## α-SnS [Pnma]
HSEsol results
calculated direct gap Eg,dir: 1.569 eV
experiment: smallest direct gap = 1.3 eV (orthorhombic)

## ordered InSe0.5S0.5 [P-3m1, No. 164], 2D sheet, thickness of 4 layers
LDA (VWN) results
calculated direct gap Eg,dir: 0.704 eV

## AgFSSr(100) surface [P4/nmm, No. 129], t_film = 6.1 Å
DFT (PBEsol) results
calculated direct gap Eg,dir: 0.663 eV

## ordered AlP0.2As0.8 [Imm2, No. 44]
HSE06@PBE results
calculated direct gap Eg,dir: 2.118 eV

## BiNaSSe(100) surface [Pmn2_1, No. 31], t_film = 8.4 Å
DFT (PBEsol) results
calculated direct gap Eg,dir: 0.555 eV

## NaCl-type lithium hydride(110) surface, t_film = 7.0 Å
rSCAN results
calculated direct gap Eg,dir: 3.369 eV

## zinc-blende Si0.5Ge0.5(110) surface, 9.8-Å-thick slab passivated with hydrogen
AM05 results
calculated direct gap Eg,dir: 1.120 eV

## tantalum pentoxide (Ta2O5) [Cmmm, No. 65], (010) surface plane, t_film = 6.5 Å
HSE06@PBE results
calculated direct gap Eg,dir: 4.810 eV
experiment: bulk Ta2O5 (Amm2): band gap = 4.0 eV (powder, diffuse reflectance)

## cuprite cuprous oxide(111) surface, t_film = 9.8 Å
hybrid DFT (HSE06) results
calculated direct gap Eg,dir: 1.927 eV
experiment: bulk Cu2O (Pn-3m): band gap = 2.17 eV (300 K, direct)

## ordered Al0.25In0.75Se [P1, No. 1], 2D sheet, 1L
DFT (LDA) results
calculated direct gap Eg,dir: 1.909 eV

## AgInTe2 [I-42d], (110) surface, 9.1 Å film
HSE06@PBE results
calculated direct gap Eg,dir: 1.773 eV
experiment: bulk AgInTe2 (I-42d): smallest direct gap = 1.12 eV (300 K, absorption)

## r-boron nitride, 2D sheet, thickness of 4 layers
r2SCAN+rVV10 results
calculated direct gap Eg,dir: 4.988 eV
experiment: BN (hexagonal (h-BN), P63/mmc): smallest direct gap = 6.4 eV (film, 300 K, photocurrent spectroscopy)

## RbBa2PCl2 [P-6m2], (11-20) surface, 6.7 Å film
PBE0@PBE results
calculated direct gap Eg,dir: 1.745 eV

## ZnI2O6 [P3]
HSE06@PBE results
calculated direct gap Eg,dir: 4.489 eV

## alpha-quartz silica(0001) surface, t_film = 5.5 Å
PBEsol+D3(BJ) results
calculated direct gap Eg,dir: 3.807 eV
experiment: bulk SiO2 (P42/mnm): optical gap = 8.75 eV (single crystal, 290 K, optical absorption threshold)

## lonsdaleite germanium(0001) surface, 10.0-Å-thick slab passivated with hydrogen
RPBE results
remark: doubtful: the gap is so narrow that the bands may be crossed or inverted
calculated direct gap Eg,dir: 0.122 eV

## CdFPZn(11-20) surface [P-6m2, No. 187], t_film = 6.1 Å
revPBE results
calculated direct gap Eg,dir: 1.629 eV

## hexagonal LaCl3 [P63/m], (0001) surface, 8.7 Å film
HSE06@PBE results
calculated direct gap Eg,dir: 6.557 eV
experiment: bulk LaCl3 (P63/m): band gap = 7.0 eV

## ZnSiO3 [C2/m]
DFT (PBE) results
calculated direct gap Eg,dir: 2.711 eV

## NaNO2 [Imm2], (010) surface, 13.5 Å film
MS2 results
calculated direct gap Eg,dir: 2.455 eV
experiment: bulk NaNO2 (Imm2): optical gap = 3.14 eV (293 K)

## ordered Ba0.5Sr0.5F2(100) surface [P4/nmm, No. 129], t_film = 6.3 Å
HSE06@PBE results
calculated direct gap Eg,dir: 7.141 eV

## AlGa2Li3S3Se3(010) surface [Cm, No. 8], t_film = 11.0 Å
DFT (PBEsol) results
calculated direct gap Eg,dir: 2.120 eV

## BaCdSbF [P4/nmm], (100) surface, 9.1 Å film
DFT (PBEsol) results
calculated direct gap Eg,dir: 0.807 eV

## ordered Sn0.25Si0.75(11-20) surface [R3m, No. 160], 10.2-Å-thick slab passivated with hydrogen
rVV10 results
calculated direct gap Eg,dir: 1.049 eV